Computed values

blue gold (In2Au) | B3LYP | isotropic shear modulus 15.3 GPa | isotropic Young's modulus 41.0 GPa | isotropic Poisson's ratio 0.342 | second-order elastic constant C11 60.6 GPa | second-order elastic constant C12 34.8 GPa | second-order elastic constant C13 34.8 GPa
Be3Mn4Si3O12S in P-43n | r2SCANh | isotropic shear modulus 47.9 GPa | isotropic Young's modulus 127 GPa | isotropic Poisson's ratio 0.330 | second-order elastic constant C11 176 GPa | second-order elastic constant C12 99.7 GPa | second-order elastic constant C13 99.7 GPa
zinc-blende ZnS in F-43m, #216 | revPBE | isotropic shear modulus 32.3 GPa | isotropic Young's modulus 83.0 GPa | isotropic Poisson's ratio 0.284 | second-order elastic constant C11 90.8 GPa | second-order elastic constant C12 50.4 GPa | second-order elastic constant C13 50.4 GPa; vs lab value: shear modulus = 31.5 GPa (sphalerite, 298 K, isotropic average), Young's modulus = 87.6 GPa, Poisson's ratio = 0.29 (sphalerite, CVD material), C11 = 106.7 GPa (zincblende), C12 = 66.6 GPa (zincblende)
zircon-type CrYO4 | DFT-HSE06 | isotropic shear modulus 51.5 GPa | isotropic Young's modulus 137 GPa | isotropic Poisson's ratio 0.329 | second-order elastic constant C11 220 GPa | second-order elastic constant C12 57.2 GPa | second-order elastic constant C13 89.1 GPa
ceria (CeO2) in Fm-3m | vdW-DF3-opt2 | isotropic shear modulus 77.2 GPa | isotropic Young's modulus 203 GPa | isotropic Poisson's ratio 0.315 | second-order elastic constant C11 342 GPa | second-order elastic constant C12 104 GPa | second-order elastic constant C13 104 GPa; vs lab value: shear modulus = 82.7 GPa (cubic fluorite, ceramic, ultrasonic shear sound speed and XRD density), Young's modulus = 200 GPa (ceramic, 297 K), Poisson's ratio = 0.3 (fluorite, 298 K), C11 = 403 GPa (fluorite, single crystal, 298 K), C12 = 105 GPa (fluorite, single crystal, 298 K)
Nb4AlC3 in P63/mmc | BEEF-vdW | isotropic shear modulus 147 GPa | isotropic Young's modulus 360 GPa | isotropic Poisson's ratio 0.222 | second-order elastic constant C11 421 GPa | second-order elastic constant C12 122 GPa | second-order elastic constant C13 128 GPa; vs lab value: shear modulus = 127 GPa, Young's modulus = 306 GPa (413 MAX phase), Poisson's ratio = 0.2 (413 MAX phase)
rhombohedral Bi2Se3 in R-3m | r2SCANh | isotropic shear modulus 14.3 GPa | isotropic Young's modulus 36.1 GPa | isotropic Poisson's ratio 0.263 | second-order elastic constant C11 79.2 GPa | second-order elastic constant C12 22.8 GPa | second-order elastic constant C13 12.1 GPa; vs lab value: Bi2Se3 (rhombohedral, R-3m): Young's modulus = 58.6 GPa (298 K, 360 nm polycrystalline (001)-oriented film on sapphire, nanoindentation)
Al2Y in Fd-3m, #227 | LAK | isotropic shear modulus 69.7 GPa | isotropic Young's modulus 165 GPa | isotropic Poisson's ratio 0.185 | second-order elastic constant C11 195 GPa | second-order elastic constant C12 34.1 GPa | second-order elastic constant C13 34.1 GPa; vs lab value: C11 = 171 GPa
α-PbAlO4B | revPBE+D3 | isotropic shear modulus 50.2 GPa | isotropic Young's modulus 126 GPa | isotropic Poisson's ratio 0.256 | second-order elastic constant C11 88.6 GPa | second-order elastic constant C12 36.0 GPa | second-order elastic constant C13 88.1 GPa
cubic Cr2NiO4 | DFT-HSE06 | isotropic shear modulus 67.9 GPa | isotropic Young's modulus 183 GPa | isotropic Poisson's ratio 0.346 | second-order elastic constant C11 260 GPa | second-order elastic constant C12 168 GPa | second-order elastic constant C13 168 GPa; vs lab value: C11 = 252 GPa (spinel), C12 = 140 GPa (spinel)
VCeO4 in I41/amd, #141 | DFT-r2SCAN | isotropic shear modulus 37.9 GPa | isotropic Young's modulus 102 GPa | isotropic Poisson's ratio 0.344 | second-order elastic constant C11 197 GPa | second-order elastic constant C12 29.5 GPa | second-order elastic constant C13 69.3 GPa
perovskite ZnKF3 | revPBE | isotropic shear modulus 29.9 GPa | isotropic Young's modulus 77.0 GPa | isotropic Poisson's ratio 0.289 | second-order elastic constant C11 98.4 GPa | second-order elastic constant C12 41.9 GPa | second-order elastic constant C13 41.9 GPa; vs lab value: shear modulus = 39.2 GPa (cubic perovskite, 295 K, Hill average of measured single-crystal elastic constants, ultrasonic pulse), Poisson's ratio = 0.289 (perovskite, 295 K, Hill average of measured single-crystal constants, ultrasonic pulse), C11 = 134.5 GPa, C12 = 52.7 GPa